First-principles data

EAM (force field) run on Pt₃AgNi₄ (space group P2/m) (remark: without LO-TO splitting) finished: top optical phonon = 269 cm⁻¹
PBEsol run on LiTaF6 (space group P42/mcm) (remark: without LO-TO splitting) finished: top optical phonon = 678 cm⁻¹
PET-OMAD-S (machine-learned potential) run on Sn₃VN (space group C2/m) (remark: without LO-TO splitting) finished: top optical phonon = 734 cm⁻¹
PET-OMat-S (machine-learned potential) run on In₄Ga₃P₃As₄ (space group R3m) (remark: without LO-TO splitting) finished: top optical phonon = 340 cm⁻¹
PET-OMat-S (machine-learned potential) run on Ti₄NiGaN₂ (space group P6̄m2) (remark: without LO-TO splitting) finished: top optical phonon = 586 cm⁻¹
SevenNet-l3i5 (machine-learned potential) run on PdPt₃Ga₈ (space group Pm3̄m) (remark: without LO-TO splitting) finished: top optical phonon = 158 cm⁻¹
PBEsol run on alpha-quartz SiO2 (space group P3221) (remark: without LO-TO splitting) finished: top optical phonon = 1134 cm⁻¹ [expt.: highest zone-centre phonon = 1157 cm⁻¹ (1.5 K, infrared reflectivity fit)]
MACE-MPA-0 (machine-learned potential) run on BeSn₂ZnTe₄ (space group C2/m) (remark: without LO-TO splitting) finished: top optical phonon = 215 cm⁻¹
PBEsol run on Ca4MgIn3 (space group R-3m) (remark: without LO-TO splitting) finished: top optical phonon = 205 cm⁻¹
LDA run on Al₈Ge (space group I4/mmm) (remark: without LO-TO splitting) finished: top optical phonon = 283 cm⁻¹
PET-OMAD-S (machine-learned potential) run on NaBe₄As₃ (space group P4/mmm) (remark: without LO-TO splitting) finished: top optical phonon = 555 cm⁻¹
MACE-MPA-0 (machine-learned potential) run on Ba2PdF6 (space group I4/mmm) (remark: doubtful: it relaxed to a cell whose proportions differ from the given one's by over 8%; without LO-TO splitting) finished: top optical phonon = 467 cm⁻¹
HSE06 run on Nb3Co2Cu (space group P4/mmm) (remark: without LO-TO splitting) finished: top optical phonon = 238 cm⁻¹
MACE-MPA-0 (machine-learned potential) run on FeIr₄Cd₃ (space group P4/mmm) (remark: without LO-TO splitting) finished: top optical phonon = 212 cm⁻¹
MACE-MPA-0 (machine-learned potential) run on TiVGe (space group I4/mmm) (remark: without LO-TO splitting) finished: top optical phonon = 274 cm⁻¹
SevenNet-0 (machine-learned potential) run on V4Mo3Ir (space group P4/mmm) (remark: without LO-TO splitting) finished: top optical phonon = 245 cm⁻¹